[PET-OMAD-S (machine-learned potential)] ordered Sn₀.₂Si₀.₈C (Cm, No. 8): atomic volume = 11.3 Å3/atom
[PET-OMAD-S (machine-learned potential)] Ga₂NP (P3m1, No. 156): atomic volume = 15.5 Å3/atom
[PBE+D3(BJ)] ordered Sb₂S₀.₅SeTe₁.₅ (Cm, No. 8): atomic volume = 28.3 Å3/atom
[MACE-MPA-0 (machine-learned potential)] Ga₂O₃ (R3̄, No. 148): atomic volume = 10.5 Å3/atom [observed: Ga2O3 (C2/m): volume = 10.44 Å³/atom (273 K, diffraction)]
[DFT (PBE)] Ge4Te3Se (R3m): atomic volume = 27.2 Å3/atom
[PET-MAD-S 1.6 (machine-learned potential)] SnGeSi (Cm, No. 8): atomic volume = 25.5 Å3/atom
[MACE-MPA-0 (machine-learned potential)] ordered Al₀.₂₅In₀.₇₅Sb₀.₇₅As₀.₂₅ (R3m, No. 160): atomic volume = 32.8 Å3/atom
[PET-MAD-S 1.6 (machine-learned potential)] rock-salt NbC (Fm3̄m, No. 225): atomic volume = 11.4 Å3/atom [observed: volume = 11.16 Å³/atom (diffraction)]
[DFT (PBEsol)] Sc₂YInO₆ (R3, No. 146): atomic volume = 12.5 Å3/atom
[MACE-MPA-0 (machine-learned potential)] CoAg₃ (Pm3̄m, No. 221): atomic volume = 16.5 Å3/atom
[SevenNet-0 (machine-learned potential)] La₂B₃C (Amm2, No. 38): atomic volume = 18.0 Å3/atom
[SevenNet-l3i5 (machine-learned potential)] Ni₄Mn₃Al (Im3̄m, No. 229): atomic volume = 12.3 Å3/atom
[GFN1-xTB (tight binding)] ordered AlP₀.₇₅As₀.₂₅ (I2₁2₁2₁, No. 24): atomic volume = 21.4 Å3/atom
[Stillinger-Weber (force field)] Cd₃STe₂ (Cm, No. 8): atomic volume = 30.7 Å3/atom
[PET-OMat-S (machine-learned potential)] Cs₂LiLaCl₆ (I4/mmm, No. 139): atomic volume = 31.9 Å3/atom
[DFT (PBEsol)] In2GaAs3 (P3m1): atomic volume = 26.4 Å3/atom
[MEAM (force field)] MnFeNi₂ (P4mm, No. 99): atomic volume = 11.6 Å3/atom
[DFT (LDA)] Sn2GeSi5 (Amm2): atomic volume = 22.8 Å3/atom
[PBE+D3(BJ)] CdCl₂ (R3̄m, No. 166): atomic volume = 25.0 Å3/atom [observed: volume = 24.94 Å³/atom (diffraction)]
[DFT (LDA)] alpha-quartz GeO₂: atomic volume = 12.9 Å3/atom [observed: volume = 13.54 Å³/atom (298 K, diffraction)]
[RPBE] MnVO4 (Cmmm): atomic volume = 10.0 Å3/atom
[rigid-ion Morse (force field)] Al₂GeSiO₇ (Cm, No. 8): atomic volume = 10.3 Å3/atom
[DFT (PBE)] cubic SrTiO3 (Pm-3m): atomic volume = 12.2 Å3/atom [observed: volume = 11.91 Å³/atom (diffraction)]
[MACE-MPA-0 (machine-learned potential)] Ti5C2N3 (Immm): atomic volume = 9.8 Å3/atom